{"compound": "Sr2Ni", "space_group": "P-1", "method": "vdW-DF2", "theoretical VBM–CBM gap [eV]": 0.00}
{"compound": "LaSc₅Rh₄(1 1 0) slab", "space_group": "P4/mmm, no. 123", "system": "9.1 Å thin film", "method": "DFT-HSE06", "theoretical VBM–CBM gap [eV]": 0.00}
{"compound": "rhombohedral elemental antimony", "method": "HSEsol", "theoretical VBM–CBM gap [eV]": 0.00, "experiment": "Sb (amorphous): band gap 0.1 eV"}
{"compound": "ScPt₂Ge", "space_group": "Cmcm, no. 63", "method": "MS1", "theoretical VBM–CBM gap [eV]": 0.00}
{"compound": "Sc2HfZn6", "space_group": "P6/mmm", "system": "(10-10) surface, 19.3 Å film", "method": "DFT-r2SCAN", "theoretical VBM–CBM gap [eV]": 0.00}
{"compound": "PdAg₃", "system": "film, in (100) orientation,, thickness ≈ 12 Å, indexed as {0001} in the underlying hexagonal cell", "method": "MS1", "theoretical VBM–CBM gap [eV]": 0.00}
{"compound": "ZnPS₃", "space_group": "P1̄, no. 2", "system": "freestanding sheet, 2L", "method": "HSE06+D3", "theoretical VBM–CBM gap [eV]": 4.18, "experiment": "bulk ZnPS3 (C2/m): band gap 3.5 eV"}
{"compound": "Sr₂CaBN₃(1 1 0) slab", "space_group": "P4/mmm, no. 123", "system": "13.0 Å thin film", "method": "DFT-HSE06", "theoretical VBM–CBM gap [eV]": 1.62}
{"compound": "YLu₃Si₄", "space_group": "Cm, no. 8", "method": "DFT-PBEsol", "theoretical VBM–CBM gap [eV]": 0.00}
{"compound": "ScAgTe2O8", "space_group": "Cmmm", "system": "(010) surface, 10.7 Å film", "method": "DFT-HSE06", "theoretical VBM–CBM gap [eV]": 1.12}
{"compound": "TaSnPt₂Se₈", "space_group": "Pm, no. 6", "system": "freestanding sheet, 2L", "method": "HSE06+D3(BJ)", "theoretical VBM–CBM gap [eV]": 0.00}
{"compound": "LiHf₂N₃", "space_group": "C2/m, no. 12", "method": "DFT-r2SCAN", "theoretical VBM–CBM gap [eV]": 2.32}
{"compound": "Cd₂TaN₃", "space_group": "C2/m, no. 12", "method": "DFT-HSE06", "theoretical VBM–CBM gap [eV]": 2.19}
{"compound": "Ta₄FeRh", "system": "film, in (101) orientation,, thickness of about 8 Å, with substitution of the outermost Fe by Ru", "method": "DFT (LDA)", "theoretical VBM–CBM gap [eV]": 0.00}
{"compound": "ordered Ba₀.₅Ca₀.₅F(101̄0) slab", "space_group": "R3̄m, no. 166", "system": "7.5 Å thin film", "method": "HSEsol", "theoretical VBM–CBM gap [eV]": 0.00}
{"compound": "ordered Cd₀.₂Hg₀.₈Se₀.₆Te₀.₄(1 0 0) slab", "space_group": "Imm2, no. 44", "system": "6.7 Å thin film", "method": "DFT-HSE06", "theoretical VBM–CBM gap [eV]": 1.24}